First-principles data

formula, symmetry, system, experiment, method, result
K2NiF4-type Ca2GeO4, I4/mmm, -0.75% biaxial strain in the (001) plane, -, rigid-ion Morse (force field), "energy relative to the unstrained cell 1.083 meV/atom; mean in-plane stress, positive in tension -2.012 GPa"
Pt2Ge, P63/mmc, on the lattice of Ni2Ge, -, r²SCAN, mean distance to the nearest neighbour 2.371 Å; mean distance from the Pt site to its first shell of neighbours 2.565 Å
cesium rhodium chloride Cs2RhCl5, P4/mmm, -, -, r²SCAN, net moment 0.03 μB per atom
Pd3Au3In2, Pmmm, -1.5% uniaxial strain along [001], -, GGA-PBEsol, volume 16.6 Å³ per atom
La-Tb-Ag compound La2TbAg, P4/mmm, -, -, MACE-MPA-0 (machine-learned potential), shear modulus (Hill average) 15.10 GPa; Young's modulus (Hill average) 39.81 GPa; energy relative to the I4/mmm structure 30.19 meV/atom; Poisson's ratio (Hill average) 0.318; longitudinal speed of sound in a polycrystal 2.814 km/s; transverse speed of sound in a polycrystal 1.453 km/s
silicon phosphide, Pnnm, at 8 GPa, SiP (Cmc21) at ambient pressure: band gap 1.71 eV, HSE06, calculated band gap 0.00 eV
rutile SnO2, P42/mnm, -0.8% uniaxial strain along [110], unstrained SnO2 (P42/mnm): band gap 3.6 eV (bulk), GGA-PBEsol, calculated smallest direct gap 1.046 eV
chromium ruthenium phosphide CrRuP, Pnma, -, -, HLE16, largest spin moment on one atom 3.985 μB
Co3Cu5, P4/mmm, -, -, PBEsol+DMFT, largest lasting moment of a d shell in the paramagnet 1.124 μB; largest instantaneous moment of a d shell 1.666 μB; mass enhancement of the quasiparticles 3.258
ordered Cr3Sn0.5Si0.5, R-3, -, -, GGA-PBEsol, density of states within about 0.4 eV of the Fermi level 0.810 states/eV per atom
La4AlSiNO8, P21/c, -, -, HSE06, elastic Debye temperature 435.6 K
Sc-Co-Ga compound ScCo2Ga, Cmcm, -, -, r²SCAN, density of states within about 0.2 eV of the Fermi level 0.441 states/eV per atom; spin polarisation near the Fermi level -0.88 %; largest spin moment on one atom 1.250 μB